compound  space group  case  method  remark  result  lab value
CdGeP2 chalcopyrite  -  geometry optimized at the r²SCAN+rVV10 level  r2SCAN meta-GGA  of the electrons alone, at long wavelengths  index of refraction (n) 3.28; birefringence 0.0202  refractive index = 3.15 (chalcopyrite, at 10600 nm), size of the birefringence = 0.0551 (at 850 nm, optically positive, prism)
chalcopyrite GeMnP2  -  -  vdW-DF3-opt2  -  spin magnetic moment μ_S on the manganese atom 3.29 Bohr magnetons  -
galena (PbS)  Fm-3m  -  DFT (PBE)  -  volume 27.1 A^3/atom  volume = 26.06 Å³/atom (250 K, diffraction)
alpha-KO8W2Yb  -  -  rev-vdW-DF2  -  spin magnetic moment μ_S on the ytterbium atom 0.82 Bohr magnetons  -
HoRh2  Fd-3m  -  DFT (PBEsol)  -  formation energy per atom -0.75 eV per atom  -
α-Mn3O4  -  -  AM05  -  theoretical direct band gap 0.74 eV  -
Be4B  P4/nmm  -  HSE06 hybrid DFT  -  formation energy per atom -0.02 eV per atom  formation enthalpy = -18.8 kcal/mol, or -0.163 eV/atom (298 K)
cubic Laves phase Al2Ce  -  -  optB88-vdW  -  volume 21.1 A^3/atom  volume = 21.74 Å³/atom (diffraction)
tetragonal Mn2Sb  -  -  optB88-vdW  -  cell length a 3.926 Å; lattice parameter c 6.422 Å  a = 4.086, c = 6.57 Å (Cu2Sb type)
huntite-type B4Fe3GdO12  -  -  DFT (PBEsol)  -  rigidity modulus μ of the isotropic aggregate 47.4 GPa; aggregate Young's modulus 130 GPa; isotropic Poisson ratio ν 0.372; c11 304 GPa; c12 185 GPa; c13 106 GPa  -
hexagonal Ce2O3  -  -  AM05  -  magnetic moment 0.40 Bohr magnetons per atom  -
NaP2S6Yb  P-1  -  rev-vdW-DF2  -  magnetic moment 0.09 Bohr magnetons per atom  -
Nb  -  -  r2SCAN meta-GGA  -  volume 18.0 A^3/atom  volume = 18.56 Å³/atom (diffraction)
HgCl2  Pnma  -  HSE06, corrected for spin-orbit coupling  it relaxed far from the starting structure  theoretical direct band gap 4.42 eV  band gap = 4.4 eV
orthorhombic EuMnO3  -  -  PBE0  -  rigidity modulus μ of the isotropic aggregate 77.3 GPa; aggregate Young's modulus 199 GPa; isotropic Poisson ratio ν 0.287; c11 185 GPa; c12 134 GPa; c13 91.2 GPa  -
β-tungsten oxide (O29W10)  -  -  optB88-vdW  -  cell length a 12.139 Å; b 3.805 Å; lattice parameter c 23.821 Å; interaxial angle β 94.42 degrees  a = 12.08, b = 3.782, c = 23.62 Å (polycrystal, powder X-ray diffraction, on the paper's own axes)
ilmenite-type CoO3Ti  -  -  r2SCANh  -  spin magnetic moment μ_S on the cobalt atom 2.58 Bohr magnetons  ordered moment = 3.08 μB (for Co, at 1.5 K, by neutron diffraction, on a powder)
orthorhombic GdMnO3  -  -  r2SCAN meta-GGA  -  cohesive energy (E_c) 6.13 eV per atom  -
rock-salt BaS  -  -  vdW-DF2  -  B_0 40 GPa  bulk modulus = 55.1 GPa (diamond-anvil powder XRD)
Mn4Nb2O9 (manganese niobium oxide)  P-3c1  -  r2SCAN0  -  cell length a 5.297 Å; lattice parameter c 14.237 Å  a = 5.335, c = 14.32 Å (diffraction)
CsLiO4S  Pnma  -  r2SCAN+D4  -  cell length a 8.577 Å; b 5.437 Å; lattice parameter c 9.543 Å  a = 8.82, b = 5.456, c = 9.456 Å (diffraction, on the paper's own axes)
NaMnF3  Pnma  -  DFT (PBEsol)  -  rigidity modulus μ of the isotropic aggregate 26.1 GPa; aggregate Young's modulus 69.1 GPa; isotropic Poisson ratio ν 0.321; c11 115 GPa; c12 44.4 GPa; c13 53.3 GPa  -
BiSeI  Pnma  -  revPBE  it relaxed far from the starting structure  formation energy per atom -0.42 eV per atom  formation enthalpy = -102.4 kJ/mol (powder, 298 K, EMF with an ionic-liquid electrolyte)
wurtzite CdS  P63mc  -  r2SCAN+D3  without LO-TO splitting  highest optical phonon frequency at Γ 301 1/cm  CdS (F-43m): highest zone-centre phonon = 246 cm⁻¹ (film, 4.1 nm, 100 K, in situ resonant Raman)
galaxite (Al2MnO4)  -  -  r2SCAN+D4  -  cell length a 8.174 Å  a = 8.241 Å (spinel)
orthorhombic O3PbSr  -  -  B3LYP  -  theoretical energy band gap 1.65 eV  band gap = 1.76 eV (optical)
hcp Mg  P63/mmc  -  PBE+D3  the same as without the splitting, since it has no polar mode  highest phonon frequency as q → 0 including the nonanalytic term 273 1/cm  -
zinc-blende HgTe  -  -  r2SCANh  -  B_0 42 GPa  bulk modulus = 43 GPa (zincblende)
zinc-blende ZnS  F-43m  -  r2SCAN+rVV10  -  highest phonon frequency as q → 0 including the nonanalytic term 347 1/cm; LO(Γ) frequency 347 1/cm  zone-centre LO phonon = 349 cm⁻¹ (cubic)
Sr3Cu2Sc2O5S2  I4/mmm  -  revTPSS  -  cell length a 4.071 Å; lattice parameter c 25.768 Å  a = 4.076, c = 25.985 Å (diffraction)
Mg3N4SiSr  I41/a  -  LAK  -  formation energy per atom -1.10 eV per atom  -
Ag2GeS3  Cmc21  -  PBE0  -  formation energy per atom -0.32 eV per atom  formation enthalpy = -198 kJ/mol (298 K, EMF)